Simulation summary

formula, symmetry, system, experiment, method, result
NaIF, I4/mmm, -, -, HSE06 hybrid DFT, calculated minimum direct band gap 1.567 eV
AgNa2Cl3, Immm, "(001) biaxial strain, ε = -2%", -, HSE06 hybrid DFT, calculated minimum direct band gap 4.607 eV; strain energy per atom 2.753 meV atom⁻¹; mean in-plane stress σ∥ (positive = tensile) -1.000 GPa
La2OSe2, Ibam, -, -, HSE06 hybrid DFT, calculated minimum direct band gap 1.800 eV
La2SiO5, I4_1/amd, -, -, HISS+SOC, calculated minimum direct band gap 4.440 eV
Cd2BeTe3, P3m1, at the lattice parameters of BeZn2Te3, -, evGW@r²SCAN, calculated minimum direct band gap 2.957 eV
N, Cmcm, "under uniaxial strain of +3% in the [010] direction, other dimensions fixed", "N2 (Pa-3): optical gap 8.5 eV (film, 6 K, VUV absorption)", vdW-DF-cx, calculated minimum direct band gap 6.765 eV
Bi2Au2RbCs3, Pm, -, -, HSE06 hybrid DFT, calculated minimum direct band gap 1.245 eV
BaAl2O4, C2, -3.6% uniaxial strain along [001], unstrained BaAl2O4 (P63): band gap 5.8 eV (approximate), DFT (PBEsol), calculated minimum direct band gap 4.394 eV
InAlS2, C2/c, -, -, HSE12, calculated minimum direct band gap 1.263 eV
ZrKCs2OCl5, I4mm, -, -, HSE06 hybrid DFT, calculated minimum direct band gap 5.075 eV
TaRbSCl4, C2, "(010) biaxial strain, ε = +2%", -, r2SCAN meta-GGA, calculated minimum direct band gap 2.946 eV
In2Ba3O6, I4/mmm, -, -, r²SCAN0, calculated minimum direct band gap 3.820 eV
2H-CuYO2, P6_3/mmc, "(0001) biaxial strain, ε = +1%", -, HSE06 hybrid DFT, calculated minimum direct band gap 4.025 eV
PbZr3Sr4O12, Im-3m, at the lattice parameters of Ba4Zr3PbO12, -, HSE06 hybrid DFT, calculated minimum direct band gap 3.962 eV
rock-salt BaO, -, -, "smallest direct gap 3.98 eV (NaCl type, single crystal, 2 K, direct gap at X point)", HSE06 hybrid DFT, calculated minimum direct band gap 3.324 eV
Au2SrGeS2Se2, C2, -, -, DD-RSH-CAM, calculated minimum direct band gap 2.324 eV
TaLaBa2O6, C2/m, "(001) biaxial strain, ε = -3%", -, evGW0@r²SCAN, calculated minimum direct band gap 5.495 eV
GaHgBr4, P-1, at 4.5 GPa, -, HSE06+D3(BJ), calculated minimum direct band gap 3.367 eV
LiNaAg2Se2, P-3m1, -, -, HSE06 hybrid DFT, calculated minimum direct band gap 0.929 eV
SnCdLi2Br6, R3, "(10-10) biaxial strain, ε = +0.75%", -, HSE06 hybrid DFT, calculated minimum direct band gap 3.474 eV; strain energy per atom 0.359 meV atom⁻¹; mean in-plane stress σ∥ (positive = tensile) 0.271 GPa
SrZnO2, R-3m, -, "SrZnO2 (Pnma): band gap 3.95 eV (nanostructure, optical absorption edge)", LDA+U, calculated minimum direct band gap 2.876 eV
InHgRbBr6, P312, -, -, r2SCAN meta-GGA, calculated minimum direct band gap 2.690 eV
GeSi5C6, Pmm2, -, -, HSE06 hybrid DFT, calculated minimum direct band gap 2.214 eV
CsAsTe2, R3m, -, -, DFT-LDA, calculated minimum direct band gap 1.157 eV